Calculated properties

Experimentally, unstrained AgGaO2 (β, cristobalite type) has a band gap of 2.18 eV.
Q: What does HSE06@PBE give for AgGaO2 (silver gallium oxide) (P6_3/mmc) (in the unit cell of AgAlO2)?
A: The calculated band gap E_g is 2.19 eV.

Q: What does PBEsol give for AlCl3 (aluminum trichloride) (C2/m) (-1.5% (001) biaxial strain)?
A: The calculated band gap E_g is 5.04 eV.

Task: estimate the HSE06 result for ordered In0.5Ga0.5P0.5As0.5 (R3m) (+0.5% (0001) biaxial strain).
Answer: calculated band gap E_g 0.70 eV

Task: estimate the MS2 result for Hg3SeTe2 (P3m1).
Answer: calculated band gap E_g 0.00 eV

Q: What does LDA+SOC give for SnMoS4 (P-6m2)?
A: The calculated band gap E_g is 0.00 eV.

Experimentally, LiBr (Fm-3m) has a band gap of 7.9 eV.
Task: estimate the LDA result for LiBr (lithium bromide) (I4/mmm).
Answer: calculated band gap E_g 4.30 eV

Q: What does HSE06@PBE give for ordered Hg0.25Mg0.75S (Pm) (at 4.5 GPa)?
A: The calculated band gap E_g is 2.97 eV.

Task: estimate the MS2 result for ordered Ti0.5Zr0.5WSi2 (Pmm2) (in the unit cell of TiW2TaSi4).
Answer: calculated band gap E_g 0.00 eV

Q: What does B3LYP give for Cd2Pb3Se2Te3 (Cm)?
A: The calculated band gap E_g is 1.92 eV.

Q: What does HSE06@PBE give for CSiO4 (Cmmm)?
A: The calculated band gap E_g is 4.23 eV.

Task: estimate the PBEsol result for Cd3Pd (Pm-3m) (under uniaxial strain of +3% in the [001] direction).
Answer: calculated band gap E_g 0.00 eV

Measurements on unstrained Pt3Te4 (trigonal layered mitrofanovite, R-3m) find a band gap of 0 eV (metallic, no gap).
Task: estimate the PBE+D3(BJ) result for mitrofanovite Pt3Te4 (R-3m) (-0.8% biaxial strain in the (0001) plane).
Answer: calculated band gap E_g 0.00 eV

Q: What does LDA give for MnP-type nickel germanide (under uniaxial strain of -1% in the [010] direction)?
A: The calculated band gap E_g is 0.00 eV.

Q: What does PBE give for Sr2HfSnO6 (I4/m) (+1% uniaxial strain along [110])?
A: The calculated band gap E_g is 4.50 eV.

Q: What does HSEsol give for GeI6Na2Sr (P4/mmm) (at 1.5 GPa)?
A: The calculated band gap E_g is 1.52 eV.

In the lab, Bi4GeTe7 (P-3m1) shows a band gap of 0.17 eV (layered, alternating Bi2Te3 quintuple and GeBi2Te4 septuple layers, PbBi4Te7 type, single crystal, 23 K, ARPES).
Q: What does HSE06@PBE give for Bi4GeTe7 (P-3m1)?
A: The calculated band gap E_g is 0.66 eV.